Crystal, Space group, System, Theory, Remark, Result, lab value
orthorhombic ordered TiGe₀.₅Si₁.₅ (113), Amm2, slab: large, r²SCAN, -, energy of hydrogen adsorption with the regularized-restored SCAN (r²SCAN) functional -0.32 eV, -
orthorhombic Gd₃MgHO₅ (021), Cmc2₁, -, r²SCAN, -, surface energy 1.2 J m-2, -
trigonal BiInO₃ (bismuth indate), P-3, -, vdW-DF3-opt2, -, theoretical lowest direct bandgap 2.55 eV, -
monoclinic Pb₂TiOF₆, C2/m, -, r²SCAN, -, density 6.69 g/cm3; decomposition energy (negative if stable) 48 meV/atom; atomisation energy per atom 4.78 eV/atom, -
monoclinic NaCa₃AlAs₂Se₂, P2₁/c, -, r2SCAN+rVV10, -, G 34 GPa; tensile modulus 83 GPa, -
LiBC, P63/mmc, (0001) surface, r2SCAN+rVV10, may be polar, surface energy 2.2 J m-2, -
LiBaSr2Mg2CuP4, P3, -, HSE, -, average volume per atom 23 A^3/atom, -
Mg2Ge3O8, R-3m, -, HSE, -, average volume per atom 10 A^3/atom, -
PbO, Ibam, "ion: O, by: vacancy, directions: 1", a learned potential (on structures that it relaxed and DFT didn't), -, "diffusion barrier of oxygen vacancies along the easiest route, computed with a machine-learning force field (MLFF) 0.13 eV", -
orthorhombic CaNb₂O₄ (calcium niobium oxide), Cmm2, -, GGA-PBEsol, -, average volume per atom 12 A^3/atom, CaNb2O4 (Pbcm): volume 12.55 Å³/atom (diffraction)
orthorhombic Ti₃BeGe₄Sb₂ (010), Cmcm, -, r²SCAN, -, surface energy 0.6 J m-2, -
Na2PdPtIn, Cc, -, RPBE, +0.61 eV on another face, E_ads(O) from RPBE 0.88 eV, -
monoclinic Rb₁₆PbTi₁₅O₄₀ (rubidium lead titanium oxide), Cm, -, r2SCAN+U, the crystal is unstable, decomposition energy per O₂ released -0.46 eV per molecule, -
hexagonal ordered Mg₀.₇₅Cd₀.₂₅Te, P6₃/mmc, -, r2SCAN+rVV10, -, net magnetic moment μ 0.0 μ_B/atom, -
hexagonal LuNb₃O₆ (lutetium niobium oxide), P-62m, -, r²SCAN, -, net magnetic moment μ 0.0 μ_B/atom, -
LaRuOsSi2, I-4m2, -, GGA-PBEsol, -, average volume per atom 17 A^3/atom, -